Formula	Space group	expt.	Functional	Remark	Theoretical E_gap [eV]
orthorhombic ScPrO3	Pnma, #62	band gap 4.74 eV	HSE06	4f levels left out	6.11
Ga2SiO5	Pnnm	-	HSE06	-	5.41
trigonal Nb2Ca4O9	P-3c1, #165	-	G0W0 with spin-orbit coupling	-	6.37
FeCr2S4	C2/m	-	r²SCAN	-	0.07
monoclinic In2ZnAg2S5	Cm, #8	-	r²SCAN	-	0.61
monoclinic ordered KTe0.5Se1.5	P2_1/c, #14	-	HSE06	-	2.55
hexagonal Ti5BSb3	P6_3/mcm, #193	-	r²SCAN	-	0.00
tetragonal In2Se2S	I4_1md, #109	-	HSE06	-	2.35
Sr3Nd4O9	Cc	-	r2SCAN0	4f levels left out	6.49
CuAl2-type NiZr2	-	band gap 0 eV (a metal, no gap)	r²SCAN	-	0.00
tetragonal CdHgMg2S4	I-42m, #121	-	HSE06	-	2.58
triclinic ordered Sb2Se0.75S2.25	P-1, #2	-	HSE06+D3	-	1.63
Mg2Cd3Se5	I-4m2	-	r2SCAN+rVV10	-	1.78
orthorhombic ZnGeN2	Pna21	band gap 3.4 eV (vapor-liquid-solid grown, photoluminescence)	DD-RSH-CAM with spin-orbit coupling	-	3.75
1T-TiTe2	-	band gap 0 eV (metallic, no gap)	vdW-DF3-opt2	-	0.00
orthorhombic BeHg2Te3	Cmc2_1, #36	-	r2SCANh	-	1.26
Sr6Nb2O11	P1	-	r2SCANh	-	4.90
trigonal Ta2LiSe4	P-3m1, #164	-	r2SCAN+rVV10	-	0.00
Sr3ZnTa2O9	P-3m1	-	HSE06	-	5.00
AgGa2AsSe2	I-4m2	-	HSE06	-	0.87
monoclinic Be2CaSe3	Cc, #9	-	HSE06	-	3.20
Ba2TiOF6	Cc	-	r²SCAN	-	4.45
Ca2MgAl2Si3O12	P-1	-	HSE06	-	6.91
rhombohedral K2Sn2O3	R-3m	-	HSE06	-	1.64
protoenstatite (MgSiO3)	-	MgSiO3 (enstatite, Pbca): band gap 8.8 eV (300 K, normal-incidence specular reflectance)	HSE06	-	6.63
monoclinic Al4SrO7	C2/c, #15	Al4SrO7 (C2/c): optical gap 5.11 eV (powder, doped with 15% Dy3+, combustion synthesis, UV absorption)	DD-r2SCANH with spin-orbit coupling	-	7.83
kesterite-type ZnAg2GeS4	-	ZnAg2GeS4 (tetragonal, I-42m): band gap 2.5 eV	r2SCANh	-	2.16
monoclinic Sn2MgO5	Cc, #9	-	HSE06	-	3.72
triclinic Pb2K6O5	P-1, #2	-	HSE06	-	3.08
Cd3BeO4	I-42m	-	HSE06	-	1.74
chalcopyrite InLiSe2	I-42d, #122	InLiSe2 (Pna21): band gap 2.83 eV (298 K)	HSE06+D3	-	2.72
orthorhombic Sn2Sb2Se5	Pnma, #62	-	HSE06	-	1.02